Relaxed structures from a DFT study of Zn on Si's site in SiC (F-43m)

They can include metastable forms and reference structures, such as a clean host or a free molecule. Learned potentials proposed many of the starting structures, and made any amorphous part.

A periodic cell (C36Si35Zn, net moment 2 μB), relaxed in HSE06 with forces of up to 0.16 eV/Å left:
72
Lattice="0 -4.3567 8.7134 8.7134 0 4.3567 -4.3567 8.7134 0" pbc="T T T"
C -1.095 3.27 1.091
C 1.201 1.195 1.192
Si 2.199 -0.018 2.196
Si -0.016 2.19 2.191
Si -2.183 4.368 2.178
Si 2.182 4.362 2.182
Si 0.002 6.529 2.178
C 1.09 -1.091 3.27
C -1.095 1.092 3.265
C 3.28 1.091 3.283
C 1.098 3.28 3.272
C -1.087 5.446 3.266
C 3.266 5.456 3.272
C 1.086 7.619 3.27
Si 0.005 0.011 4.347
Si 4.365 -0.003 4.365
Si -2.177 2.18 4.357
Si 2.182 2.185 4.359
Si 6.517 2.188 4.375
Si 0.004 4.358 4.354
Si 4.349 4.369 4.361
Si -2.173 6.536 4.356
Si 2.17 6.534 4.373
Zn 4.349 8.646 4.364
C 3.27 -1.089 5.449
C 1.093 1.092 5.442
C -1.072 3.266 5.424
C -3.26 5.444 5.438
C 1.082 5.435 5.449
C 5.44 5.455 5.445
C 5.442 1.089 5.456
C 3.269 3.27 5.451
C 3.174 7.566 5.537
Si 0.019 -2.165 6.512
Si 4.359 -2.179 6.537
Si 2.181 0.005 6.532
Si 0.001 2.179 6.53
Si 4.356 2.181 6.541
Si -2.157 4.347 6.512
Si 2.177 4.356 6.539
Si 4.341 6.536 6.544
Si 6.517 -0.014 6.555
C -3.173 3.211 7.527
C 1.098 -1.092 7.619
C 5.423 -1.088 7.643
C -1.077 1.074 7.62
C 3.267 1.089 7.626
C 1.089 3.261 7.625
C 5.448 3.27 7.624
C -1.084 5.441 7.617
C 3.265 5.433 7.639
Si 2.201 -2.17 8.694
Si 6.53 -2.177 8.712
Si 0.005 -0.008 8.712
Si 4.353 0.001 8.717
Si -2.172 2.175 8.704
Si 2.177 2.173 8.714
Si -0.006 4.348 8.706
Si 4.359 4.352 8.718
C 5.432 -3.268 9.792
C 3.274 -1.078 9.813
C 7.623 -1.076 9.784
C 1.089 1.083 9.802
C 5.447 1.082 9.798
C -1.088 3.26 9.801
C 3.269 3.26 9.801
Si 4.356 -2.179 10.893
Si 6.536 -0.001 10.891
Si 4.363 2.175 10.888
Si 2.16 4.335 10.874
C 7.517 -3.159 11.866
C 5.433 -1.079 11.98

A periodic cell (C36Si35Zn, charge -2), relaxed in HSE06:
72
Lattice="0 -4.3567 8.7134 8.7134 0 4.3567 -4.3567 8.7134 0" pbc="T T T"
Zn 0 0 0
C -1.086 3.267 1.089
C 1.18 1.176 1.179
Si 2.177 0.025 2.175
Si 0.029 2.177 2.171
Si -2.176 4.358 2.171
Si 2.187 4.366 2.188
Si 0.001 6.543 2.18
C 1.092 -1.09 3.264
C -1.083 1.094 3.256
C 3.289 1.089 3.29
C 1.096 3.289 3.281
C -1.089 5.447 3.266
C 3.264 5.457 3.272
C 1.09 7.624 3.271
Si 0.001 0.006 4.339
Si 6.54 2.178 4.333
Si 4.371 0.003 4.365
Si -2.169 2.173 4.35
Si 2.185 2.185 4.355
Si 0.003 4.356 4.359
Si 4.352 4.375 4.357
Si -2.185 6.535 4.356
Si 2.181 6.541 4.385
C 3.268 -1.091 5.447
C 1.094 1.088 5.441
C -1.075 3.265 5.427
C -3.266 5.442 5.445
C 1.068 5.43 5.45
C 5.447 5.449 5.448
C 5.453 1.09 5.452
C 3.269 3.273 5.452
C 3.179 7.534 5.536
Si -0.024 -2.184 6.535
Si 2.176 -0.005 6.537
Si 6.543 -0.025 6.532
Si -0.002 2.174 6.531
Si 4.364 2.179 6.534
Si -2.186 4.329 6.538
Si 2.174 4.359 6.542
Si -0.005 6.528 6.542
Si 4.333 6.538 6.533
C -3.179 3.175 7.536
C 1.096 -1.098 7.621
C 5.424 -1.089 7.635
C -1.068 1.067 7.623
C 3.265 1.092 7.622
C 1.083 3.263 7.626
C 5.449 3.267 7.625
C -1.101 5.441 7.621
C 3.268 5.424 7.646
Si 2.175 -2.186 8.738
Si 6.527 -2.179 8.712
Si 0.009 -0.013 8.71
Si 4.359 0 8.716
Si -2.181 2.18 8.689
Si 2.18 2.181 8.72
Si 4.355 4.349 8.727
Si -0.018 4.358 8.709
C 5.42 -3.27 9.785
C 3.277 -1.066 9.804
C 7.627 -1.072 9.777
C 1.09 1.088 9.804
C 5.448 1.078 9.779
C -1.092 3.264 9.803
C 3.265 3.261 9.81
Si 4.355 -2.169 10.894
Si 6.536 0.002 10.883
Si 4.382 2.181 10.897
Si 2.179 4.382 10.897
C 7.533 -3.177 11.89
C 5.429 -1.064 11.983

A periodic cell (C36Si35Zn, charge -1, net moment 1 μB), relaxed in HSE06 with forces of up to 0.15 eV/Å left:
72
Lattice="0 -4.3567 8.7134 8.7134 0 4.3567 -4.3567 8.7134 0" pbc="T T T"
C -1.094 3.274 1.086
C 1.206 1.205 1.202
Si 2.194 -0.024 2.189
Si -0.02 2.193 2.185
Si -2.182 4.362 2.176
Si 2.185 4.369 2.185
Si 0.009 6.538 2.183
C 1.089 -1.096 3.269
C -1.093 1.091 3.26
C 3.279 1.091 3.277
C 1.1 3.278 3.271
C -1.086 5.447 3.266
C 3.266 5.458 3.276
C 1.095 7.628 3.272
Si -0.001 0.006 4.344
Si 6.529 2.188 4.337
Si 4.368 -0.002 4.363
Si 2.183 2.181 4.359
Si 0.001 4.355 4.354
Si 4.351 4.373 4.36
Si -2.181 6.529 4.361
Si 2.181 6.543 4.382
C 3.269 -1.092 5.445
C 1.093 1.087 5.439
C 5.447 1.092 5.446
C -1.073 3.262 5.425
C 3.268 3.27 5.449
C -3.266 5.442 5.447
C 1.08 5.431 5.445
C 5.446 5.449 5.449
C 3.194 7.549 5.547
Si -0.017 -2.173 6.525
Si 2.181 -0.001 6.532
Si 6.528 -0.02 6.537
Si 0 2.172 6.53
Si 4.361 2.178 6.534
Si -2.175 4.332 6.527
Si 2.177 4.356 6.541
Si 0.001 6.53 6.535
Si 4.336 6.527 6.542
C 1.094 -1.092 7.615
C 5.424 -1.089 7.636
C -1.067 1.064 7.622
C 3.265 1.092 7.623
C -3.166 3.19 7.552
C 1.088 3.26 7.624
C 5.447 3.266 7.624
C -1.089 5.437 7.616
C 3.268 5.421 7.647
Si 2.194 -2.17 8.69
Si 6.531 -2.179 8.71
Si 0.011 -0.008 8.711
Si 4.354 0 8.713
Si -2.171 2.168 8.694
Si 2.184 2.183 8.722
Si 6.536 2.175 8.711
Si 4.357 4.348 8.728
Si -0.004 4.354 8.708
C 5.43 -3.269 9.791
C 3.27 -1.076 9.81
C 7.624 -1.072 9.776
C 1.092 1.088 9.804
C 5.442 1.08 9.791
C -1.083 3.258 9.799
C 3.27 3.264 9.816
Si 4.361 -2.173 10.892
Si 6.536 0 10.885
Si 4.379 2.181 10.9
Si 2.185 4.379 10.899
C 7.549 -3.16 11.906
C 5.424 -1.064 11.982
Zn 4.319 4.315 13.031

A periodic cell (C36Si35Zn, charge +2), relaxed in HSE06 with forces of up to 0.19 eV/Å left:
72
Lattice="0 -4.3567 8.7134 8.7134 0 4.3567 -4.3567 8.7134 0" pbc="T T T"
C -1.105 3.263 1.086
C 1.214 1.192 1.205
Si 2.205 -0.048 2.197
Si -0.043 2.173 2.192
Si -2.195 4.357 2.179
Si -0.006 6.51 2.166
C 1.087 -1.092 3.27
C -1.112 1.089 3.272
C 3.276 1.084 3.276
C 1.102 3.271 3.268
C -1.096 5.439 3.256
C 3.263 5.454 3.263
C 1.074 7.609 3.256
Si -0.008 4.352 4.336
Si -2.174 6.527 4.349
Si 2.155 6.524 4.347
Si 0.005 0.004 4.35
Si 4.358 -0.022 4.361
Si 2.177 2.168 4.354
Si 6.5 2.176 4.39
Si 4.34 4.359 4.364
Zn 4.344 8.627 4.356
C 3.267 -1.1 5.44
C 1.088 1.085 5.438
C -1.071 3.266 5.415
C 3.259 3.266 5.443
C -3.265 5.443 5.429
C 1.088 5.437 5.437
C 5.432 5.455 5.438
C 5.423 1.085 5.453
C 3.161 7.591 5.537
Si 0.029 -2.179 6.507
Si 2.179 -0.004 6.521
Si -0.005 2.172 6.522
Si 4.338 2.177 6.538
Si -2.146 4.347 6.488
Si 2.172 4.349 6.53
Si 0.003 6.531 6.527
Si 4.357 6.53 6.547
Si 6.49 -0.011 6.57
C -3.171 3.232 7.517
C 1.09 -1.097 7.613
C 5.414 -1.09 7.646
C -1.087 1.076 7.616
C 3.257 1.081 7.618
C 1.081 3.259 7.613
C 5.434 3.265 7.62
C -1.08 5.44 7.605
C 3.256 5.443 7.625
Si 2.198 -2.185 8.668
Si 6.527 -2.183 8.71
Si -0.002 -0.018 8.711
Si 4.335 -0.004 8.709
Si -2.171 2.166 8.715
Si 2.165 2.163 8.695
Si 6.525 2.18 8.715
Si -0.01 4.335 8.694
Si 4.356 4.348 8.71
C 5.426 -3.267 9.784
C 3.269 -1.087 9.815
C 7.606 -1.078 9.785
C 1.085 1.076 9.792
C 5.436 1.086 9.806
C -1.085 3.253 9.794
C 3.253 3.259 9.782
Si 4.35 -2.193 10.89
Si 2.169 -0.009 10.881
Si 6.529 -0.005 10.897
Si 4.336 2.172 10.873
Si 2.145 4.309 10.86
C 7.487 -3.161 11.846
C 5.424 -1.084 11.972

A periodic cell (C36Si35Zn, charge +2, net moment 2 μB), relaxed in HSE06:
72
Lattice="0 -4.3567 8.7134 8.7134 0 4.3567 -4.3567 8.7134 0" pbc="T T T"
C -1.097 3.27 1.085
C 1.192 1.195 1.192
Si 2.193 -0.031 2.192
Si -0.026 2.187 2.191
Si -2.188 4.349 2.178
Si -0.007 6.516 2.171
C 1.086 -1.096 3.266
C -1.101 1.089 3.262
C 3.274 1.091 3.273
C 1.094 3.276 3.272
C -1.097 5.441 3.263
C 3.259 5.445 3.261
C 1.078 7.614 3.26
Si 0.001 -0.001 4.346
Si -0.009 4.349 4.345
Si 2.152 6.508 4.332
Si 4.354 -0.017 4.358
Si 2.175 2.172 4.355
Si 6.508 2.189 4.372
Si 4.342 4.352 4.357
Si -2.178 6.526 4.353
C 3.265 -1.095 5.441
C 1.087 1.085 5.436
C 5.433 1.089 5.444
C -1.083 3.256 5.423
C 3.261 3.269 5.444
C -3.272 5.441 5.437
C 1.079 5.439 5.443
C 5.439 5.441 5.443
C 3.162 7.528 5.542
Si 0.013 -2.167 6.508
Si 2.178 -0.005 6.524
Si -0.002 2.168 6.523
Si 4.344 2.175 6.533
Si 2.168 4.344 6.53
Si -2.163 4.36 6.503
Si -0.006 6.528 6.528
Si 6.502 0.007 6.554
Si 4.368 6.507 6.551
C -3.174 3.167 7.518
C 1.088 -1.09 7.614
C 5.423 -1.097 7.632
C -1.085 1.075 7.612
C 3.261 1.086 7.617
C 1.078 3.261 7.618
C 5.437 3.266 7.619
C -1.092 5.44 7.616
C 3.254 5.434 7.628
Si 2.192 -2.172 8.686
Si 6.527 -2.187 8.709
Si 0.001 -0.011 8.709
Si 4.342 -0.005 8.705
Si -2.167 2.147 8.724
Si 2.166 2.164 8.7
Si 6.523 2.176 8.705
Si -0.012 4.337 8.701
Si 4.351 4.342 8.71
C 5.427 -3.268 9.789
C 3.271 -1.079 9.806
C 7.613 -1.078 9.781
C 1.084 1.082 9.796
C 5.44 1.086 9.793
C -1.093 3.256 9.798
C 3.255 3.259 9.79
Si 4.351 -2.186 10.889
Si 2.171 -0.008 10.885
Si 6.528 -0.006 10.885
Si 4.326 2.152 10.865
Si 2.152 4.323 10.868
C 7.51 -3.164 11.868
C 5.429 -1.077 11.972
Zn 4.349 4.357 13.064

A periodic cell (C36Si35Zn, charge +1, net moment 3 μB), relaxed in HSE06:
72
Lattice="0 -4.3567 8.7134 8.7134 0 4.3567 -4.3567 8.7134 0" pbc="T T T"
C -1.09 3.27 1.093
C 1.196 1.192 1.195
Si 2.204 -0.016 2.199
Si -0.013 2.196 2.198
Si -2.179 4.355 2.187
Si 0.001 6.528 2.176
C 1.094 -1.088 3.272
C -1.094 1.098 3.271
C 3.284 1.092 3.281
C 1.099 3.28 3.28
C -1.088 5.446 3.266
C 3.262 5.442 3.266
C 1.086 7.622 3.264
Si 2.158 6.516 4.335
Si 0.005 0.009 4.352
Si 4.364 -0.003 4.365
Si 2.183 2.179 4.36
Si 6.515 2.199 4.376
Si -0.002 4.36 4.352
Si 4.349 4.361 4.363
Si -2.169 6.537 4.357
C 3.272 -1.089 5.446
C 1.091 1.091 5.443
C -1.076 3.262 5.431
C 3.265 3.27 5.448
C -3.264 5.448 5.441
C 1.087 5.441 5.449
C 5.447 5.442 5.45
C 5.443 1.093 5.453
C 3.166 7.522 5.551
Si 0.017 -2.158 6.514
Si 4.361 -2.174 6.531
Si 2.183 0.004 6.529
Si 0.002 2.176 6.532
Si 4.351 2.184 6.539
Si -2.16 4.369 6.511
Si 2.18 4.356 6.537
Si 6.515 0.017 6.558
Si 4.379 6.515 6.56
C -3.164 3.162 7.521
C 1.097 -1.09 7.619
C 5.433 -1.092 7.635
C -1.077 1.075 7.621
C 3.265 1.091 7.623
C 1.086 3.266 7.619
C 5.444 3.267 7.627
C -1.087 5.448 7.615
C 3.265 5.436 7.637
Zn 0 -4.341 8.712
Si 2.2 -2.164 8.697
Si 6.534 -2.177 8.714
Si 0.009 -0.009 8.717
Si 4.35 0.005 8.71
Si -2.158 2.154 8.733
Si 2.172 2.175 8.706
Si 6.53 2.184 8.717
Si 4.36 4.349 8.721
Si -0.005 4.352 8.702
C 5.432 -3.264 9.789
C 3.279 -1.076 9.809
C 7.619 -1.074 9.79
C 1.089 1.086 9.801
C 5.447 1.084 9.799
C -1.085 3.264 9.8
C 3.261 3.261 9.799
Si 4.357 -2.177 10.893
Si 2.175 -0.003 10.888
Si 6.534 0.001 10.894
Si 4.332 2.156 10.872
Si 2.157 4.34 10.87
C 7.519 -3.167 11.877
C 5.434 -1.077 11.979

A periodic cell (C36Si35Zn, net moment 2 μB), relaxed in DD-RSH-CAM with forces of up to 0.17 eV/Å left:
72
Lattice="0 -4.3567 8.7134 8.7134 0 4.3567 -4.3567 8.7134 0" pbc="T T T"
C -1.095 3.271 1.091
C 1.211 1.206 1.201
Si 2.202 -0.018 2.199
Si -0.017 2.193 2.195
Si -2.183 4.368 2.179
Si 2.183 4.363 2.182
Si 0.002 6.529 2.178
C 1.09 -1.092 3.269
C -1.096 1.092 3.264
C 3.281 1.092 3.284
C 1.099 3.281 3.274
C -1.087 5.446 3.266
C 3.266 5.457 3.273
C 1.086 7.619 3.271
Si 0.005 0.012 4.346
Si 4.365 -0.004 4.366
Si -2.177 2.179 4.357
Si 2.183 2.186 4.36
Si 6.514 2.192 4.377
Si 0.003 4.358 4.354
Si 4.349 4.37 4.363
Si -2.173 6.536 4.356
Si 2.168 6.532 4.376
Zn 4.349 8.65 4.364
C 3.27 -1.089 5.448
C 1.094 1.092 5.441
C -1.071 3.265 5.423
C -3.26 5.444 5.438
C 1.08 5.432 5.449
C 5.44 5.455 5.446
C 5.442 1.088 5.457
C 3.27 3.27 5.452
C 3.169 7.559 5.543
Si 0.02 -2.161 6.508
Si 2.182 0.006 6.531
Si 0.001 2.178 6.53
Si 4.356 2.181 6.541
Si -2.155 4.346 6.51
Si 2.177 4.356 6.54
Si 0.003 6.533 6.536
Si 4.34 6.534 6.546
Si 6.516 -0.016 6.555
C -3.166 3.203 7.521
C 1.098 -1.092 7.618
C 5.422 -1.088 7.643
C -1.075 1.072 7.619
C 3.266 1.089 7.625
C 1.089 3.26 7.625
C 5.448 3.269 7.624
C -1.084 5.44 7.616
C 3.265 5.431 7.641
Si 2.204 -2.167 8.693
Si 6.529 -2.178 8.71
Si 0.006 -0.008 8.712
Si 4.352 0.001 8.717
Si -2.17 2.172 8.703
Si 2.177 2.173 8.714
Si -0.007 4.347 8.706
Si 4.359 4.35 8.719
C 5.431 -3.267 9.791
C 3.275 -1.076 9.814
C 7.622 -1.075 9.782
C 1.089 1.083 9.802
C 5.447 1.081 9.796
C -1.088 3.259 9.801
C 3.269 3.259 9.802
Si 4.356 -2.178 10.893
Si 6.536 -0.001 10.89
Si 4.363 2.172 10.887
Si 2.157 4.334 10.871
C 7.507 -3.148 11.856
C 5.432 -1.077 11.98

A periodic cell (C36Si35Zn, charge -2), relaxed in DD-RSH-CAM:
72
Lattice="0 -4.3567 8.7134 8.7134 0 4.3567 -4.3567 8.7134 0" pbc="T T T"
Zn 0 0 0
C -1.085 3.267 1.088
C 1.185 1.182 1.184
Si 2.179 0.026 2.177
Si 0.031 2.18 2.173
Si -2.176 4.358 2.17
Si 2.188 4.367 2.188
Si 0.001 6.543 2.18
C 1.092 -1.09 3.263
C -1.082 1.094 3.254
C 3.291 1.089 3.292
C 1.097 3.291 3.283
C -1.089 5.447 3.266
C 3.264 5.458 3.273
C 1.091 7.625 3.272
Si 0.001 0.007 4.338
Si -2.168 2.172 4.349
Si 6.538 2.181 4.331
Si 4.372 0.003 4.367
Si 2.186 2.186 4.356
Si 0.003 4.356 4.359
Si 4.352 4.376 4.357
Si -2.186 6.535 4.356
Si 2.179 6.539 4.387
C 3.268 -1.092 5.447
C 1.095 1.088 5.44
C -1.073 3.264 5.425
C -3.267 5.442 5.446
C 5.447 5.449 5.448
C 5.455 1.09 5.453
C 3.269 3.273 5.453
C 1.066 5.428 5.451
C 3.174 7.528 5.541
Si -0.026 -2.182 6.533
Si 2.176 -0.005 6.537
Si 6.541 -0.026 6.534
Si -0.001 2.173 6.53
Si 4.365 2.179 6.534
Si -2.184 4.327 6.535
Si 2.173 4.359 6.543
Si -0.007 6.527 6.542
Si 4.331 6.536 6.535
C -3.174 3.17 7.531
C 1.096 -1.099 7.621
C 5.422 -1.09 7.635
C -1.066 1.065 7.623
C 3.265 1.092 7.622
C 1.083 3.262 7.627
C 5.45 3.267 7.625
C -1.103 5.441 7.621
C 3.268 5.422 7.647
Si 2.177 -2.184 8.74
Si 6.527 -2.179 8.712
Si 0.011 -0.014 8.71
Si 4.358 0.001 8.715
Si -2.179 2.178 8.687
Si 2.18 2.181 8.72
Si 4.355 4.347 8.728
Si -0.019 4.358 8.708
C 5.418 -3.27 9.784
C 3.278 -1.064 9.805
C 7.627 -1.071 9.774
C 1.09 1.088 9.805
C 5.449 1.077 9.776
C -1.093 3.264 9.803
C 3.265 3.261 9.812
Si 4.355 -2.168 10.894
Si 6.537 0.002 10.882
Si 4.384 2.179 10.895
Si 2.176 4.384 10.895
C 7.527 -3.171 11.885
C 5.428 -1.062 11.983

A periodic cell (C36Si35Zn, charge -1, net moment 1 μB), relaxed in DD-RSH-CAM with forces of up to 0.18 eV/Å left:
72
Lattice="0 -4.3567 8.7134 8.7134 0 4.3567 -4.3567 8.7134 0" pbc="T T T"
C -1.094 3.274 1.085
C 1.218 1.215 1.213
Si 2.198 -0.025 2.194
Si -0.021 2.196 2.188
Si -2.182 4.362 2.176
Si 2.186 4.372 2.186
Si 0.009 6.538 2.183
C 1.089 -1.097 3.269
C -1.093 1.091 3.258
C 3.281 1.093 3.279
C 1.102 3.28 3.272
C -1.087 5.447 3.265
C 3.266 5.46 3.277
C 1.096 7.628 3.272
Si -0.002 0.006 4.343
Si 6.527 2.19 4.335
Si 4.369 -0.003 4.364
Si 2.183 2.181 4.361
Si 0 4.354 4.354
Si 4.35 4.375 4.36
Si -2.181 6.529 4.361
Si 2.179 6.542 4.384
C 3.269 -1.092 5.444
C 1.094 1.086 5.439
C 5.448 1.093 5.446
C -1.072 3.261 5.423
C 3.269 3.27 5.45
C -3.267 5.441 5.447
C 1.079 5.429 5.445
C 5.447 5.45 5.449
C 3.188 7.544 5.553
Si -0.019 -2.172 6.522
Si 2.181 -0.001 6.531
Si 6.526 -0.022 6.539
Si 0 2.172 6.53
Si 4.361 2.178 6.534
Si -2.174 4.33 6.524
Si 2.177 4.356 6.542
Si 0.001 6.529 6.535
Si 4.334 6.525 6.544
C -3.16 3.184 7.546
C 1.094 -1.092 7.614
C 5.422 -1.091 7.636
C -1.065 1.062 7.621
C 3.264 1.092 7.623
C 1.087 3.259 7.624
C 5.447 3.266 7.624
C -1.091 5.436 7.614
C 3.267 5.419 7.648
Si 2.197 -2.166 8.689
Si 6.53 -2.179 8.71
Si 0.011 -0.009 8.711
Si 4.353 0 8.712
Si -2.169 2.166 8.692
Si 2.184 2.183 8.722
Si 6.535 2.174 8.711
Si 4.356 4.347 8.728
Si -0.004 4.354 8.707
C 5.427 -3.269 9.789
C 3.271 -1.075 9.812
C 7.624 -1.071 9.774
C 1.092 1.088 9.804
C 5.442 1.078 9.789
C -1.083 3.258 9.799
C 3.269 3.263 9.818
Si 4.362 -2.172 10.892
Si 6.536 0 10.884
Si 4.38 2.18 10.899
Si 2.183 4.381 10.898
C 7.543 -3.154 11.899
C 5.423 -1.062 11.982
Zn 4.32 4.316 13.032

A periodic cell (C36Si35Zn, charge +2), relaxed in DD-RSH-CAM:
72
Lattice="0 -4.3567 8.7134 8.7134 0 4.3567 -4.3567 8.7134 0" pbc="T T T"
C -1.101 3.262 1.083
C 1.228 1.211 1.22
Si 2.204 -0.047 2.2
Si -0.043 2.178 2.195
Si -2.192 4.355 2.178
Si -0.006 6.515 2.17
C 1.086 -1.096 3.268
C -1.108 1.085 3.268
C 3.276 1.089 3.279
C 1.104 3.273 3.27
C -1.096 5.438 3.256
C 3.267 5.454 3.265
C 1.076 7.612 3.259
Si 0.005 0.002 4.35
Si -0.008 4.351 4.338
Si -2.175 6.525 4.35
Si 2.156 6.522 4.349
Si 4.354 -0.021 4.362
Si 2.175 2.17 4.359
Si 6.5 2.18 4.391
Si 4.343 4.36 4.365
Zn 4.345 8.616 4.355
C 3.265 -1.101 5.441
C 1.087 1.081 5.438
C -1.073 3.264 5.413
C 3.262 3.266 5.443
C -3.268 5.44 5.429
C 1.086 5.436 5.437
C 5.436 5.453 5.439
C 5.426 1.082 5.45
C 3.156 7.577 5.541
Si 0.029 -2.175 6.505
Si 2.178 -0.005 6.523
Si -0.003 2.173 6.521
Si 4.34 2.174 6.537
Si -2.149 4.346 6.488
Si 2.17 4.348 6.527
Si 0 6.527 6.528
Si 4.354 6.528 6.544
Si 6.492 -0.015 6.566
C -3.163 3.218 7.51
C 1.087 -1.099 7.615
C 5.411 -1.091 7.644
C -1.086 1.076 7.614
C 3.256 1.082 7.619
C 1.081 3.259 7.614
C 5.435 3.262 7.618
C -1.084 5.436 7.609
C 3.255 5.44 7.624
Si 2.198 -2.18 8.668
Si 6.525 -2.184 8.706
Si -0.001 -0.011 8.71
Si 4.335 -0.005 8.707
Si -2.17 2.166 8.712
Si 2.165 2.164 8.698
Si 6.527 2.178 8.711
Si -0.01 4.334 8.695
Si 4.355 4.346 8.706
C 5.423 -3.264 9.785
C 3.268 -1.083 9.818
C 7.602 -1.079 9.783
C 1.084 1.078 9.795
C 5.435 1.086 9.801
C -1.087 3.255 9.796
C 3.255 3.26 9.784
Si 4.349 -2.19 10.892
Si 2.169 -0.003 10.884
Si 6.529 -0.002 10.895
Si 4.339 2.17 10.874
Si 2.144 4.309 10.86
C 7.472 -3.141 11.831
C 5.426 -1.082 11.971

A periodic cell (C36Si35Zn, charge +2, net moment 2 μB), relaxed in DD-RSH-CAM:
72
Lattice="0 -4.3567 8.7134 8.7134 0 4.3567 -4.3567 8.7134 0" pbc="T T T"
C -1.098 3.27 1.086
C 1.202 1.205 1.202
Si 2.196 -0.031 2.193
Si -0.025 2.19 2.193
Si 2.171 4.349 2.172
Si -2.188 4.35 2.178
Si -0.007 6.516 2.171
C 1.087 -1.096 3.266
C -1.101 1.091 3.261
C 3.276 1.09 3.275
C 1.095 3.277 3.273
C -1.096 5.441 3.263
C 3.257 5.445 3.261
C 1.078 7.613 3.26
Si 0.001 0 4.345
Si -0.009 4.349 4.345
Si 2.15 6.507 4.333
Si 4.356 -0.017 4.359
Si 2.176 2.172 4.355
Si 6.506 2.191 4.372
Si 4.341 4.353 4.356
Si -2.178 6.526 4.353
C 3.265 -1.095 5.44
C 1.088 1.086 5.436
C 5.434 1.089 5.445
C -1.082 3.256 5.421
C 3.261 3.269 5.445
C -3.272 5.441 5.437
C 1.078 5.438 5.444
C 5.438 5.441 5.443
C 3.152 7.518 5.552
Si 0.013 -2.165 6.507
Si 2.178 -0.005 6.523
Si -0.003 2.167 6.524
Si 4.345 2.175 6.534
Si 2.168 4.344 6.532
Si -2.162 4.359 6.501
Si -0.006 6.528 6.527
Si 6.501 0.006 6.556
Si 4.368 6.506 6.554
C -3.165 3.157 7.508
C 1.089 -1.089 7.614
C 5.421 -1.097 7.633
C -1.084 1.073 7.612
C 3.261 1.087 7.616
C 1.077 3.26 7.618
C 5.437 3.267 7.62
C -1.093 5.44 7.614
C 3.255 5.433 7.631
Si 2.194 -2.17 8.686
Si 6.526 -2.186 8.709
Si 0.001 -0.013 8.709
Si 4.342 -0.005 8.705
Si -2.165 2.145 8.724
Si 2.166 2.164 8.7
Si 6.523 2.176 8.706
Si -0.013 4.337 8.7
Si 4.351 4.341 8.712
C 5.425 -3.267 9.787
C 3.272 -1.078 9.806
C 7.613 -1.076 9.78
C 1.084 1.082 9.796
C 5.44 1.085 9.791
C -1.094 3.255 9.797
C 3.254 3.258 9.791
Si 4.35 -2.185 10.888
Si 6.528 -0.006 10.885
Si 4.325 2.15 10.864
Si 2.149 4.324 10.866
C 7.5 -3.154 11.858
C 5.428 -1.075 11.972
Zn 4.35 4.356 13.064

A periodic cell (C36Si35Zn, charge +1, net moment 3 μB), relaxed in DD-RSH-CAM:
72
Lattice="0 -4.3567 8.7134 8.7134 0 4.3567 -4.3567 8.7134 0" pbc="T T T"
C -1.09 3.27 1.093
C 1.206 1.201 1.204
Si 2.207 -0.016 2.201
Si -0.013 2.199 2.201
Si -2.179 4.356 2.187
Si 0.001 6.528 2.176
C 1.095 -1.088 3.272
C -1.094 1.097 3.27
C 3.285 1.093 3.282
C 1.101 3.281 3.281
C -1.088 5.446 3.266
C 3.262 5.443 3.266
C 1.085 7.621 3.264
Si 2.156 6.514 4.335
Si 0.005 0.009 4.352
Si 4.365 -0.003 4.365
Si 2.184 2.179 4.361
Si 6.513 2.202 4.376
Si -0.002 4.36 4.352
Si 4.349 4.362 4.364
Si -2.169 6.537 4.357
C 3.272 -1.089 5.446
C 1.092 1.09 5.443
C -1.075 3.26 5.429
C 3.266 3.271 5.449
C -3.264 5.448 5.44
C 1.086 5.439 5.45
C 5.443 1.093 5.453
C 5.447 5.442 5.45
C 3.156 7.513 5.561
Si 0.018 -2.155 6.511
Si 4.36 -2.175 6.531
Si 2.183 0.005 6.529
Si 0.003 2.175 6.532
Si 4.351 2.185 6.54
Si -2.157 4.369 6.508
Si 2.179 4.355 6.538
Si 6.512 0.018 6.56
Si 4.379 6.513 6.563
C -3.155 3.153 7.512
C 1.097 -1.09 7.619
C 5.431 -1.093 7.636
C -1.075 1.073 7.619
C 3.264 1.091 7.623
C 1.085 3.265 7.619
C 5.444 3.267 7.627
C -1.087 5.447 7.615
C 3.263 5.434 7.639
Zn 0 -4.342 8.713
Si 2.203 -2.161 8.696
Si 6.534 -2.177 8.714
Si 0.009 -0.01 8.717
Si 4.35 0.006 8.709
Si -2.155 2.152 8.733
Si 2.171 2.175 8.706
Si 6.53 2.183 8.716
Si 4.36 4.349 8.721
Si -0.005 4.352 8.702
C 5.43 -3.263 9.788
C 3.279 -1.074 9.81
C 7.618 -1.073 9.787
C 1.089 1.086 9.801
C 5.448 1.084 9.797
C -1.085 3.263 9.801
C 3.26 3.261 9.799
Si 4.357 -2.176 10.893
Si 2.175 -0.001 10.888
Si 6.534 0.001 10.893
Si 4.332 2.154 10.87
Si 2.154 4.339 10.867
C 7.51 -3.157 11.867
C 5.432 -1.075 11.978
